Simulation summary

Calculations on NbTaCN [Pmn2₁] with r²SCAN yield a calculated band gap of 0.00 eV.
Calculations on CuPN2 [I-42d] (+2.25% uniaxial strain along [110], other dimensions held) with GLLB-SC yield a calculated band gap of 3.70 eV.
With HISS, we obtain for Al₄Au₅Hf [P4/mmm] a calculated band gap of 0.00 eV.
With PBEsol, we obtain for OsNbSb [F4̄3m] a calculated band gap of 0.22 eV.
With OFR2, we obtain for NaCl-type MgSe (-4.5% uniaxial strain along [111], other dimensions held) a calculated band gap of 1.87 eV. When unstrained MgSe (zincblende, F-43m) is measured, the band gap is 4.0 eV.
Calculations on gahnite (Al₂ZnO₄) (-0.75% uniaxial strain along [111]) with r²SCAN yield a calculated band gap of 4.75 eV.
Calculations on VWGe₂Si₂ [Amm2] with HSEsol yield a calculated band gap of 0.00 eV.
Calculations on LiMgPdSn-type CoFeMnSi with vdW-DF-cx yield a calculated band gap of 0.00 eV.
With TPSSh, we obtain for SnPb₃STe₃ [R3m] a calculated band gap of 0.80 eV.
With PBEsol, we obtain for AlAuS₂ [P6₃/mmc] a calculated band gap of 1.40 eV.
With PBEsol+DMFT, we obtain for TiIrGe [P63/mmc] a calculated band gap of 0.00 eV. When TiIrGe (Pnma) is measured, the band gap is 0 eV (a metal, no gap).
With HSE06, we obtain for SnPtZn [F4̄3m] a calculated band gap of 0.00 eV.
Calculations on zinc-blende CdTe (at 1 GPa) with AM05 yield a calculated band gap of 0.70 eV. Experimentally, CdTe (F-43m) at ambient pressure has a band gap of 1.56 eV (bulk).
Calculations on In2GaAlAs3P [Cm] (+1% biaxial strain in the (001) plane) with HSE06 yield a calculated band gap of 1.23 eV.
With HSE06, we obtain for Cu₅W [P6̄2m] a calculated band gap of 0.00 eV.
With LDA, we obtain for TeS2 [P-3m1] a calculated band gap of 0.16 eV.